First-principles data

HSE12 predicts that cubic TaC (biaxially strained by -3.6% in the (111) plane) has a near-Fermi-level density of states (DOS, window half-width ≈ 0.2 eV) of 0.230 states/eV per atom, an average band velocity magnitude at E_F of 12.67 10⁵ m/s, a strain energy of 67.11 meV/atom and a direction-averaged in-plane stress σ_ip (positive for tension) of -28.54 GPa.
PBEsol gives GaIn4N4As [No. 119] an elastic tensor component C33 of 143.1 GPa, an elastic tensor component C44 of 28.75 GPa, a VRH Poisson's ratio of 0.378, a calculated Vickers hardness (empirical relation) of 4.646 GPa, a longitudinal wave velocity of the polycrystalline aggregate of 4.873 km/s and a transverse sound velocity v_t of the polycrystalline aggregate of 2.160 km/s.
HSE06 gives Na3InCl6 [R3] (at 4 GPa) an a of 6.652 angstrom, a lattice parameter c of 17.58 angstrom, a crystal density of 2.931 g/cm³, a mean NN distance of 2.538 angstrom, a shortest bond length from In to its first coordination sphere of 2.483 angstrom and a longest In–X distance (X = first-shell neighbor) of 2.515 angstrom.
PBEsol gives Al3Ni3PtCo [No. 99] a wavenumber of the lowest-lying optical phonon at the Brillouin zone centre (negative if imaginary) of 94.90 cm-1.
SevenNet-0+D3(BJ) (machine-learned potential) gives InAg2AsSe4 [No. 82] (remark: without LO-TO splitting) a top zone-centre optical mode of 182 cm-1.
SevenNet-l3i5 (machine-learned potential) predicts that In3Ni4Y2 [No. 164] has a wavenumber of the lowest-lying optical phonon at the Brillouin zone centre (negative if imaginary) of -39.45 cm-1.
r2SCAN gives TaW2C2 [R-3m] a V/N of 12.0 A^3/atom.
r2SCAN predicts that Co2PdPtNi5 [P-1] (P-1 order with 100% unlike pairs) has a near-Fermi-level density of states (DOS, window half-width ≈ 0.4 eV) of 0.974 states/eV per atom, a spin polarization around the Fermi energy of -72.69 %, a largest atomic spin magnetic moment of 2.111 μ_B and a relative energy vs. Cm ordering of 0.085 meV/atom.
r2SCAN gives Mn2GeSe4 [No. 121] (remark: doubtful: it relaxed to a cell whose proportions differ from the given one's by over 8%) a bulk modulus K of 31 GPa.
HSE06@PBE predicts that TaBiBa2O6 [No. 25] (-3% axial strain along [010] at fixed cross-section) has a calculated band gap of 2.95 eV. In experiments on TaBiBa2O6 (R-3), the band gap is 3.2 eV (film, 40 nm, optical absorption).
optB88-vdW gives β-Po (remark: doubtful) a V/N of 37.5 A^3/atom. As measured, Po (R-3m) has a volume of 36.61 Å³/atom (diffraction).
HISS predicts that Bi3PtRh4La2 [No. 115] has a calculated band gap of 0.00 eV.
PET-MAD-S 1.6 (machine-learned potential) predicts that Ga2Ir2Ca [No. 127] (remark: without LO-TO splitting) has a top zone-centre optical mode of 298 cm-1.
r2SCAN-L predicts that Cu3Pd2Ni2Re [No. 99] has a total magnetic moment per atom of 0.26 μ_B/atom.
r2SCAN predicts that AlAu7 [No. 139] has a crystal density of 17.01 g/cm³, a mean NN distance of 2.849 angstrom, an a of 4.108 angstrom, a lattice parameter c of 16.26 angstrom and a ⟨d⟩ from the Au site to its 12 NNs of 2.901 angstrom.
r2SCAN predicts that Ga6InN4As3 [No. 160] (biaxially strained by +0.5% in the (0001) plane) has a V/N of 16.6 A^3/atom.